crystal	space group	system	functional	remark	result	experiment
In2GaAlAs4	Pmm2	-	PET-OMat-S (machine-learned potential)	-	volume 26.5 Å³ per atom	-
MgPbBi2	P4/mmm, tetragonal	-	LDA	-	volume 27.7 Å³ per atom	-
HfNbCN	R3m, rhombohedral	+1.5% [1-100] uniaxial strain	PBE	-	volume 11.7 Å³ per atom	-
4H-ZnS	P63mc, hexagonal	-	r2SCAN+D4	-	static dielectric constant 8.3	ZnS (β, F-43m): static permittivity = 8.3
tetragonal BaFe2As2	I4/mmm, tetragonal	+1% [110] uniaxial strain	PBE	doubtful	volume 19.8 Å³ per atom	unstrained BaFe2As2 (I4/mmm): volume = 20.43 Å³/atom (293 K, diffraction)
ordered Sb2Se0.5Te2.5	Cm, monoclinic	P = 1 GPa	HSEsol	-	calculated band gap 0.34 eV	-
ordered In0.5Ga0.5O	-	sheet	PBEsol	-	mean in-plane Young's modulus of the sheet 92.02 N/m	-
MgFeO2	Pmmm, orthorhombic	biaxial ε_∥ = +0.5%, (001) plane	PBE	-	magnetic moment 0.00 μB per atom	-
Mn7Zn5B3	Pmma, orthorhombic	-	PBE	-	lattice constant a 11.09 Å; lattice constant b 2.791 Å; lattice constant c 11.04 Å	-
InAgZr2O6	I-42m, tetragonal	-	PBE	-	volume 13.2 Å³ per atom	-
GaScO3	P63/mmc, hexagonal	-	PET-MAD-S 1.6 (machine-learned potential)	-	volume 11.5 Å³ per atom	-
SiO2	P6222	-	PBE	-	volume 14.2 Å³ per atom	volume = 13.23 Å³/atom (diffraction)
ScAl4GaN6	P3m1, trigonal	-	r2SCAN+rVV10	-	electron effective mass 1.02 electron masses	-
ordered Co2Ge0.5Si0.5	P-6m2, hexagonal	P = 6 GPa	PET-OMAD-S (machine-learned potential)	-	volume 10.4 Å³ per atom	-
In3As2Sb	Cm, monoclinic	-	PBE	-	formation energy -0.18 eV per atom	-
SnGe4Si	C2, monoclinic	-	revPBE	-	volume 23.2 Å³ per atom	-
CoNiCu	P3m1, trigonal	-2% [1-100] uniaxial strain	PBE	-	lattice constant a 2.472 Å; lattice constant c 6.227 Å; density 8.995 g/cm³; mean distance to the nearest neighbour 2.462 Å; shortest distance from Cu to its first shell of neighbours 2.472 Å; longest distance from Cu to its first shell of neighbours 2.571 Å	-
Ga2AlInSb4	Pmm2	+4.5% uniaxial strain along [010]	PBE	doubtful	energy relative to the unstrained cell 11.96 meV/atom	-
HfW	Cmmm, orthorhombic	-	WC	-	density of states within about 0.2 eV of the Fermi level 1.203 states/eV per atom; mean Fermi velocity 4.984 10⁵ m/s	-
ordered CdS0.8Te0.2	R3m, rhombohedral	-	PBE	-	calculated band gap 0.00 eV	CdS0.8Te0.2 (alloy): optical gap = 2.0 eV (film, direct allowed transition, Tauc plot)
LaAlO3	P3m1, trigonal	-	SevenNet-l3i5 (machine-learned potential)	without LO-TO splitting	highest zone-center phonon 729 cm⁻¹	-
BCT-ZnO	-	-	HSE06@PBE	-	calculated band gap 2.49 eV	ZnO (P63mc): band gap = 3.2 eV (bulk)
Co2CuAl2	P3m1, trigonal	-	MACE-MPA-0 (machine-learned potential)	-	elastic constant C44 41.73 GPa; Poisson's ratio (Hill average) 0.328; longitudinal speed of sound in a polycrystal 5.690 km/s; transverse speed of sound in a polycrystal 2.876 km/s; elastic Debye temperature 404.5 K	-
TaMo	Cmmm, orthorhombic	-	PBE	-	density of states within about 0.2 eV of the Fermi level 0.719 states/eV per atom; mean Fermi velocity 6.545 10⁵ m/s	-